Within WC, Sc2S (space group P-3m1, #164) (uniaxially strained by +2.4% along [1-100]) (remark: without LO-TO splitting) is found to have a highest-frequency Γ mode without LO–TO splitting of 345 cm⁻¹.

RuPt2Zn (space group P4/mmm, #123) was studied in DFT-PBEsol (remark: without LO-TO splitting), where its highest-frequency Γ mode without LO–TO splitting equals 217 cm⁻¹.

W2Mo2GeSi7 (space group P4mm, #99) was studied in PET-MAD-S 1.6 (machine-learned potential) (remark: without LO-TO splitting), where its highest-frequency Γ mode without LO–TO splitting equals 449 cm⁻¹.

SrPbS2 (space group P4/mmm) was studied in DFT-PBEsol (remark: without LO-TO splitting), where its highest-frequency Γ mode without LO–TO splitting equals 214 cm⁻¹.

Within DFT-PBEsol, SrCd2PbTeSe3 (space group Pm) (remark: without LO-TO splitting) is found to have a highest-frequency Γ mode without LO–TO splitting of 198 cm⁻¹.

BaSrPdGa (space group R3m, #160) (at a pressure of 2 GPa) was studied in DFT-HSE06 (remark: without LO-TO splitting), where its highest-frequency Γ mode without LO–TO splitting equals 181 cm⁻¹.

cubic indium nitride ((110) in-plane biaxial strain of -4.5%, no out-of-plane cell relaxation) was studied in vdW-DF3-opt1 (remark: without LO-TO splitting), where its highest-frequency Γ mode without LO–TO splitting equals 530 cm⁻¹. As measured, InN (F-43m) has a highest zone-centre phonon of 457 cm⁻¹ (film, Raman scattering).

ordered Mg0.75Cd0.25Te (space group P-43m, #215) (uniaxially strained by -1.5% along [111]) was studied in DFT-PBEsol (remark: without LO-TO splitting), where its highest-frequency Γ mode without LO–TO splitting equals 270 cm⁻¹.